{"formula": "Ca2Zn3", "sg": "P4/mbm", "case": "Na on the Ca site (Na(Ca)), 1 in every 12 substituted", "xc": "WC", "density of states within about 0.4 eV of the Fermi level [states/eV per atom]": 0.545}
{"formula": "Nb7Rh6", "sg": "R-3m", "case": "(10-11) surface, 8.9 Å film", "xc": "DFT-HSE06", "work function [eV]": 4.20}
{"formula": "TaIrSi", "sg": "Pnma", "xc": "r2SCAN+SOC", "volume [Å³ per atom]": 14.6, "experiment": "volume 14.64 Å³/atom (diffraction)"}
{"formula": "Sn4SbP2 (10-11) surface", "sg": "R-3m", "case": "3.5-Å-thick slab", "xc": "DFT-HSE06", "work function [eV]": 4.34}